Crystal, Space group, Case, Method, Remark, V/N [Å^3/atom], experiment
zinc-blende GaAs, F-43m, +2% uniaxial strain along [111], PBE, -, 24, unstrained GaAs (F-43m): volume 22.59 Å³/atom (diffraction)
stishovite (silica), -, -, non-SCC DFTB (tight binding), -, 7, volume 7.75 Å³/atom (diffraction)
SrAu5, P6/mmm, -, PBE, -, 22, volume 21.10 Å³/atom (diffraction)
ordered Ge0.125Si0.875, R3m, under biaxial strain of -3% in the (0001) plane, Tersoff (force field), -, 19, -
MnFeAl2Sn2, P-4m2, -1.2% biaxial strain in the (001) plane, PBEsol, -, 16, -
NaScO2, I41/amd, -, SevenNet-l3i5 (machine-learned potential), -, 12, NaScO2 (R-3m): volume 11.77 Å³/atom (diffraction)
Au3CuSn4, C2/m, under biaxial strain of -2% in the (001) plane, PBEsol, -, 21, -
scheelite hafnium germanate, -, -, LAK, -, 11, volume 10.34 Å³/atom (diffraction)
double perovskite Ba2CoMoO6, -, at 5 GPa, r2SCAN, -, 13, Ba2CoMoO6 (Fm-3m) at ambient pressure: volume 13.22 Å³/atom (diffraction)
RhCu3, R-3m, -, PET-OMat-S (machine-learned potential), -, 13, -
TiWGe, P-62m, under biaxial strain of -1% in the (11-20) plane, MACE-MPA-0 (machine-learned potential), -, 16, -
MoSi, Cmmm, -, MACE-MPA-0 (machine-learned potential), -, 14, -
Au, Fm-3m, -, revPBE, -, 18, volume 16.96 Å³/atom (diffraction)
RuCu, Pm-3m, -, PBEsol, -, 13, -
ordered CdS0.25Se0.75, Cm, under uniaxial strain of +1% in the [010] direction, MACE-MPA-0 (machine-learned potential), -, 29, -
ordered Hf0.5Zr0.5Se2, P4/mmm, -, CHGNet 0.3.0 (machine-learned potential), -, 24, -
Sr2ScNbO6, Amm2, -, PBE, -, 14, -
ScSb3Se3Te3, R3m, -, rev-vdW-DF2, -, 30, -
ordered Sn0.5Ge0.5Te, Cm, -, PET-OMat-S (machine-learned potential), -, 31, -
ordered Mg0.5Cd0.5O, R-3m, -, r2SCAN, -, 11, -
Zr2MoRu3Si3, Amm2, -, PBEsol, -, 15, -
Co3PdCu2, P3m1, -, PBEsol, -, 12, -
AlB3N4, Pmm2, at 0.5 GPa, GFN1-xTB (tight binding), doubtful: it relaxed to a cell whose proportions differ from the given one's by over 8%, 11, -
Zn2WGeO6, R3, -, PBEsol, -, 12, -
WMoO6, Pmma, -, PBE, -, 14, -
InGaCuO4, R3m, under uniaxial strain of -1% in the [0001] direction, PBEsol, -, 12, -
Pb2CuH6, I4/mmm, -, r2SCAN, -, 11, -
BaPb2Ti3O9, Cmmm, -, PBE, -, 13, -
Hf3V3Al6C10, P-3m1, -, PBEsol, -, 11, -
K2MgNiF6, P4/mmm, -, PBE+U, -, 13, -
SnPbO2, Cmc21, under biaxial strain of +4.5% in the (001) plane, rev-vdW-DF2, -, 19, -
GeSn4, R-3m, -, GFN1-xTB (tight binding), -, 32, -